Computed values

Task: estimate the HSEsol result for BaIn2B2O7 (Cmcm).
Answer: calculated minimum direct band gap 4.634 eV

Task: estimate the DFT (PBEsol) result for CoNi (Pmma).
Answer: calculated E_gap 0.00 eV

Task: estimate the hybrid DFT (HSE06) result for CsBiSSe (R3m) (-0.8% biaxial strain in the (0001) plane).
Answer: calculated minimum direct band gap 2.265 eV, strain energy Es 0.884 meV/atom and mean biaxial stress (tension positive) -0.555 GPa

Q: What does DFT (r2SCAN) give for VS (Pnma) (+1.6% uniaxial strain along [100])?
A: The volume is 13.6 A^3/atom.
As measured, unstrained VS (Pnma) has a volume of 14.11 Å³/atom (diffraction).

Task: estimate the DFT (r2SCAN) result for V3GeN (Cmcm).
Answer: electronic DOS in a window of about ±0.2 eV centered on the Fermi energy 0.704 states/eV per atom

Q: What does DFT (r2SCAN) give for lanthanum yttrium oxide (Imma) (-2% biaxial strain in the (100) plane)?
A: The calculated minimum direct band gap is 4.513 eV.

Q: What does AM05 give for LaPd2SbAs (P4/nmm)?
A: The electronic DOS in a window of about ±0.2 eV centered on the Fermi energy is 0.340 states/eV per atom.

Q: What does PET-MAD-S 1.6 (machine-learned potential) give for Na2LaInSe4 (P2/m)?
A: The wavenumber of the lowest-lying optical phonon at the Brillouin zone centre (negative if imaginary) is 56.91 cm⁻¹.

Task: estimate the DFT (PBEsol) result for Pt5Zn (P4/mmm).
Answer: formation energy per atom -0.19 eV atom⁻¹

Q: What does DFT (r2SCAN) give for KLaIn2Cl6 (R3) (remark: without LO-TO splitting)?
A: The highest optical phonon frequency at Γ is 248 cm⁻¹.

Task: estimate the DFT (r2SCAN) result for CaCuO2 (Cmmm) (-3% biaxial strain in the (010) plane).
Answer: lattice constant a 5.230 Å, b 11.13 Å, c-axis length 3.055 Å, theoretical density 5.064 g cm⁻³, average nearest-neighbor distance ⟨dNN⟩ 2.038 Å and shortest O nearest-neighbour distance 1.916 Å

Q: What does PET-MAD-S 1.6 (machine-learned potential) give for AuGaTe2 (I4/mcm) (remark: doubtful: it relaxed to a cell whose proportions differ from the given one's by over 8%)?
A: The wavenumber of the lowest-lying optical phonon at the Brillouin zone centre (negative if imaginary) is -59.11 cm⁻¹.